Calculated properties

Formula, Symmetry, Case, Functional, Result, experimental value
NiZnC4N4, P42/mcm, at 3 GPa, SCAN+rVV10, calculated smallest direct gap 3.282 eV, -
Ta2RuSi2, P4/mbm, -, PET-OMat-S (machine-learned potential), volume 15 Å³/atom, -
Cd2InSbO6, R3, "+2.25% uniaxial strain along [0001], other dimensions held", PBEsol, mean electron mass 0.14 m_e, -
CoPt6Ni5, "Cmmm, No. 65", -, TASK, net moment 0.8 μB/atom, -
alpha-cristobalite GeO2, -, under +1.2% shear between [100] and [001], DD-PBE0, calculated band gap 7.5 eV, "unstrained GeO2 (rutile, P42/mnm): band gap = 4.68 eV (10 K, optical absorption)"
RuAg2O2F4, "C2/m, No. 12", under biaxial strain of -3% in the (010) plane, r2SCAN, "energy relative to the unstrained cell 2.583 meV/atom; mean in-plane stress, positive in tension -0.678 GPa", -
CuIn2SbSe2, "I-4m2, No. 119", -, r2SCAN, shear modulus (Hill average) 21.41 GPa; Young's modulus (Hill average) 56.61 GPa; elastic constant C11 91.26 GPa; elastic constant C12 27.54 GPa; elastic constant C13 44.00 GPa; elastic constant C33 65.49 GPa, -
Zr3TeSeS4, -, 2D form, PBEsol, ionization energy 5.7 eV, -
BaNiF6, "R-3m, No. 166", under biaxial strain of +4.5% in the (0001) plane, SevenNet-l3i5 (machine-learned potential), volume 15 Å³/atom, -
In2Ga3Al3As8, "P3m1, No. 156", "(10-10) plane strained biaxially by -2.4%, remaining dimensions unchanged", PET-OMat-S (machine-learned potential), "energy relative to the unstrained cell 13.64 meV/atom; mean in-plane stress, positive in tension -3.809 GPa", -
Sr2CoAl, "R3m, No. 160", -, PET-OMat-S (machine-learned potential), lowest optical phonon at the zone centre (negative if imaginary) 64.50 cm⁻¹, -
Pb3MgHg2Te6, "Cmmm, No. 65", at 2 GPa, HSE06, density of states within about 0.4 eV of the Fermi level 0.241 states/eV per atom, -